Simulation summary

When A15 V<sub>3</sub>Sn (+0.5% (001) biaxial strain) is calculated with DFT-LDA, the mean atomic volume is 14.4 Å^3/atom. When unstrained V3Sn (Pm-3n) is measured, the volume is 14.99 Å³/atom (diffraction). When half-Heusler LuNiSb (P = 8 GPa) is calculated with PET-OMAD-S (machine-learned potential), the mean atomic volume is 18.5 Å^3/atom. Measurements on LuNiSb (F-43m) at ambient pressure find a volume of 20.04 Å³/atom (diffraction). When LiCd<sub>2</sub>GaO<sub>4</sub> (space group I-42m) is calculated with GGA-PBEsol, the mean atomic volume is 13.4 Å^3/atom. We ran DFT-LDA on AgCuMgSnTe4 (space group I-4) and found that its mean atomic volume is 30.5 Å^3/atom. We ran rev-vdW-DF2 on SnSe (space group Fmm2) and found that its mean atomic volume is 28.9 Å^3/atom. As measured, SnSe (Fm-3m) has a volume of 27.27 Å³/atom (diffraction). We ran HSE on BaRuIrGe2 (space group I-4m2) and found that its mean atomic volume is 20.8 Å^3/atom. When Si<sub>3</sub>As<sub>4</sub> (space group Fd-3m) is calculated with PBEsol+D3(BJ), the mean atomic volume is 19.1 Å^3/atom. We ran MACE-MPA-0 (machine-learned potential) on Bi<sub>3</sub>SbS<sub>4</sub>O<sub>4</sub> (space group Amm2) and found that its mean atomic volume is 18.6 Å^3/atom. We ran PET-OMAD-S (machine-learned potential) on NiRhSi<sub>4</sub> (space group P4/mmm) and found that its mean atomic volume is 13.9 Å^3/atom. We ran GFN1-xTB (tight binding) on 2H-WSe2 (space group P63/mmc) (+3% biaxial strain in the (0001) plane) and found that its mean atomic volume is 19.8 Å^3/atom. When unstrained WSe2 (P63/mmc) is measured, the volume is 20.15 Å³/atom (diffraction). When Mg2TeS (space group Cm) is calculated with revTPSS, the mean atomic volume is 27.9 Å^3/atom. We ran PET-OMat-S (machine-learned potential) on BaMgPd<sub>2</sub>Zn<sub>2</sub> (space group P-3m1) and found that its mean atomic volume is 22.1 Å^3/atom. We ran r2SCAN+D3(BJ) on ordered As<sub>2</sub>Se<sub>1.5</sub>Te<sub>1.5</sub> (space group Cm) (-2% (100) biaxial strain) and found that its mean atomic volume is 25.2 Å^3/atom. We ran AM05 on LiScSe<sub>2</sub> (space group R-3m) and found that its mean atomic volume is 20.2 Å^3/atom. We ran MS2 on Y<sub>3</sub>GaO (space group Pm-3m) and found that its mean atomic volume is 20.4 Å^3/atom. When RbSrBiBr<sub>6</sub> (space group P312) is calculated with PET-OMAD-S (machine-learned potential), the mean atomic volume is 40.5 Å^3/atom. We ran TM on Hf<sub>2</sub>RuAu (space group Fm-3m) and found that its mean atomic volume is 17.8 Å^3/atom. When Al5NP3As (space group Imm2) is calculated with r²SCAN, the mean atomic volume is 18.4 Å^3/atom. When HfRuNiZn (space group Pmmm) is calculated with DFT-LDA, the mean atomic volume is 13.6 Å^3/atom. When LaTa<sub>2</sub>Ir<sub>2</sub> (space group Fmmm) is calculated with GGA-PBEsol, the mean atomic volume is 20.8 Å^3/atom. When ScZr<sub>4</sub>Zn (space group Cmmm) is calculated with r²SCAN, the mean atomic volume is 21.8 Å^3/atom. We ran GFN1-xTB (tight binding) on Rh7Pt (space group Fm-3m) and found that its mean atomic volume is 14.7 Å^3/atom. We ran EAM (force field) on WPd<sub>2</sub> (space group Immm) (+3% (001) biaxial strain) and found that its mean atomic volume is 16.6 Å^3/atom. We ran r2SCAN+rVV10 on TaNbNi4Al6 (space group I4/mmm) and found that its mean atomic volume is 13.2 Å^3/atom.